Calculated properties

When NbMo2Si6 (space group C222) (biaxial ε_∥ = -2%, (001) plane) is calculated with rMS-RPBEl, the theoretical band-gap energy is 0.0 eV.
When Hf2SSe2Te (space group P3m1) is calculated with HSE, the theoretical band-gap energy is 0.0 eV.
We ran PBEsol+DMFT on Nb4CN (space group C2/m) and found that its theoretical band-gap energy is 0.0 eV.
When MoSTe (space group R3m) (+2% biaxial strain in the (0001) plane) is calculated with evGW0@r2SCAN (remark: doubtful: the step to a band edge, which was taken from another method's bands, may not hold here), the theoretical band-gap energy is 0.7 eV.
When zincblende mercuric sulfide (biaxial ε_∥ = +2%, (001) plane) is calculated with WC, the theoretical band-gap energy is 0.0 eV. In the lab, HgS (F-43m) shows an optical gap of 0.54 eV (film, absorption edge from transmission and reflection).
We ran r2SCAN0 on Pb5ZnS5Te (space group Cm) and found that its theoretical band-gap energy is 2.3 eV.
When PdNi2AgIn2 (space group Cmmm) is calculated with GGA-PBEsol, the theoretical band-gap energy is 0.0 eV.
When Mg2Zn3Al (space group R-3m) is calculated with vdW-DF, the theoretical band-gap energy is 0.0 eV.
We ran HISS on K2SnSeTe (space group P2_1/m) and found that its theoretical band-gap energy is 1.3 eV.
We ran PBEsol+DMFT on VFeRhPt (space group Pmmm) and found that its theoretical band-gap energy is 0.0 eV.
We ran vdW-DF-C09 on SrMg2H6 (space group P-31m) (-2.25% biaxial strain in the (11-20) plane) and found that its theoretical band-gap energy is 3.0 eV.
We ran HSE06+D3 on InGaSSe (space group P6_3mc) (+2.25% shear deformation between [1-100] and [0001]) and found that its theoretical band-gap energy is 1.7 eV.
When tetragonal PbTiO3 (space group P4mm) is calculated with GW (G₀W₀@HSE06), the theoretical band-gap energy is 4.1 eV.
We ran r2SCAN+SOC on Ba2MgCd3Ge4 (space group C222) and found that its theoretical band-gap energy is 0.0 eV.
We ran r2SCAN+D3(BJ)-ATM on In2TeS (space group R3m) and found that its theoretical band-gap energy is 0.0 eV.
We ran HSE on Li2BaI4 (space group C2/m) (remark: doubtful: two programs disagree under PBEsol) and found that its theoretical band-gap energy is 5.0 eV.
When Rb2Te5 (space group C2/m) (keeping the Cs2Te5 lattice) is calculated with r²SCAN, the theoretical band-gap energy is 0.7 eV.
We ran HSE on MgZn3O4 (space group R-3m) (at 2 GPa) and found that its theoretical band-gap energy is 3.4 eV. In the lab, Mg0.25Zn0.75O (alloy, wurtzite, P63mc) shows a band gap of 3.8 eV (film, 300 K, optical absorption).
When RhTeS2 (space group C2/m) is calculated with optB86b-vdW, the theoretical band-gap energy is 0.0 eV.
We ran SCAN on TaRuAs (space group F-43m) and found that its theoretical band-gap energy is 0.7 eV.
When TaZrCN (space group P6_3mc) (keeping the TaNbCN lattice) is calculated with r²SCAN, the theoretical band-gap energy is 0.0 eV.
When AgZr3 (space group I4/mmm) is calculated with HSE, the theoretical band-gap energy is 0.0 eV.
When BaCuGe (space group P-6m2) is calculated with GGA-PBEsol, the theoretical band-gap energy is 0.0 eV.
We ran HSE on PTeSe (space group C2/m) (remark: doubtful) and found that its theoretical band-gap energy is 0.3 eV.